{"compound": "hexagonal Au2LuCsSb2", "space_group": "P6_3/mmc, No. 194", "method": "DFT (PBEsol)", "mean atomic volume [A^3/atom]": 29}
{"compound": "tetragonal Ni3CoCa2Si4", "space_group": "P-4m2, No. 115", "method": "DFT (r2SCAN)", "remark": "the magnetic order is undecided", "largest atomic magnetic moment [μ_B]": 0.89, "spontaneous magnetization [T]": 0.07, "absolute spin polarisation at the Fermi level [%]": 9, "FM stabilisation energy against the most favourable competing order [meV per magnetic atom]": 3}
{"compound": "tetragonal Sr4NaGeSe4", "space_group": "P-4, No. 81", "method": "DFT (r2SCAN)", "formation enthalpy [eV/atom]": -1.9}
{"compound": "monoclinic Na12V4O17", "space_group": "Pm, No. 6", "method": "DFT (r2SCAN)", "D_calc [g/cm^3]": 2.64, "ΔE vs. competing phases [meV atom⁻¹]": 28, "E_coh per atom [eV/atom]": 4.67}
{"compound": "CeZr2C2N", "space_group": "P4/nmm", "method": "DFT (r2SCAN)", "mean atomic volume [A^3/atom]": 14}
{"compound": "Li7Nb9O18", "space_group": "Cm", "method": "DFT (r2SCAN)", "largest atomic magnetic moment [μ_B]": 0.28, "spontaneous magnetization [T]": 0.00, "FM stabilisation energy against the most favourable competing order [meV per magnetic atom]": -9}
{"compound": "hexagonal V3Ca5O13", "space_group": "P6_3/m, No. 176", "method": "r2SCAN+U", "mean atomic volume [A^3/atom]": 14}
{"compound": "Cu2Nb7TcO20F", "space_group": "Cm", "method": "DFT (r2SCAN)", "D_calc [g/cm^3]": 5.90, "ΔE vs. competing phases [meV atom⁻¹]": 69, "E_coh per atom [eV/atom]": 6.27}
{"compound": "orthorhombic Zn3La4O9", "space_group": "Pnma, No. 62", "method": "r2SCAN+U", "formation enthalpy [eV/atom]": -2.9}
{"compound": "orthorhombic ThBa2Sb2O", "space_group": "Immm, No. 71", "system": "(001) face", "method": "r2SCAN+rVV10", "surface energy [J/m2]": 0.4}
{"compound": "orthorhombic PZT 40/60 (Pb5Zr2Ti3O15)", "space_group": "Pmm2, No. 25", "method": "DFT (r2SCAN)", "mean atomic volume [A^3/atom]": 14}
{"compound": "tetragonal Nb7Ba2O6N4", "space_group": "I4/mmm, No. 139", "method": "DFT (r2SCAN)", "magnetization M [μB/atom]": 0.0}
{"compound": "rhombohedral InZn5Te6", "space_group": "R3m, No. 160", "method": "MS2", "magnetization M [μB/atom]": 0.0}
{"compound": "hexagonal tantalum nitride (TaN)", "space_group": "P6_3/mmc, No. 194", "system": "(20-21) face", "method": "DFT (r2SCAN)", "surface energy [J/m2]": 2.5}
{"compound": "B1 barium oxide", "method": "DFT (r2SCAN)", "calculated smallest direct gap [eV]": 2.38, "measured": "smallest direct gap 3.98 eV (NaCl type, single crystal, 2 K, direct gap at X point)"}
{"compound": "rhombohedral Ca2NaRbI6", "space_group": "R-3, No. 148", "method": "r2SCAN+rVV10", "bulk modulus B_0 [GPa]": 16}
{"compound": "InBO3", "space_group": "P-62c", "method": "G0W0 with spin-orbit coupling", "calculated VBM–CBM gap [eV]": 5.2, "measured": "InBO3 (R-3c): band gap 5.4 eV (powder)"}
{"compound": "orthorhombic Pd2CaNa2", "space_group": "Immm, No. 71", "method": "DFT (r2SCAN)", "magnetization M [μB/atom]": 0.0}
{"compound": "orthorhombic Ga6Ag5O12", "space_group": "Pmmn, No. 59", "system": "point defect V_O^0, under oxygen-rich conditions", "method": "DFT (r2SCAN)", "E_f [eV]": 1.0}
{"compound": "tetragonal Ta2ThLa2N6", "space_group": "I4/mmm, No. 139", "method": "DFT (r2SCAN)", "magnetization M [μB/atom]": 0.0}
{"compound": "tetragonal iron monoaluminide (FeAl)", "space_group": "P4/mmm, No. 123", "method": "DFT (r2SCAN)", "mean atomic volume [A^3/atom]": 13, "measured": "FeAl (Pm-3m): volume 12.32 Å³/atom (diffraction)"}
{"compound": "ScZr2Pt2", "space_group": "I4/mmm", "method": "DFT (PBEsol)", "shear modulus μ [GPa]": 55, "Young modulus [GPa]": 148}
{"compound": "Th3Si2", "space_group": "P4/mbm", "system": "interstitial N", "method": "DFT (r2SCAN)", "single-atom nitrogen binding energy in the host [eV]": 2.85, "relaxation volume Ω_rel of an interstitial nitrogen atom [Å³]": 3.1, "change in total magnetization of the cell upon insertion of one N atom [μ_B]": 0.00}
{"compound": "monoclinic PtNi3Ge4", "space_group": "Pm, No. 6", "method": "DFT (r2SCAN)", "magnetization M [μB/atom]": 0.0}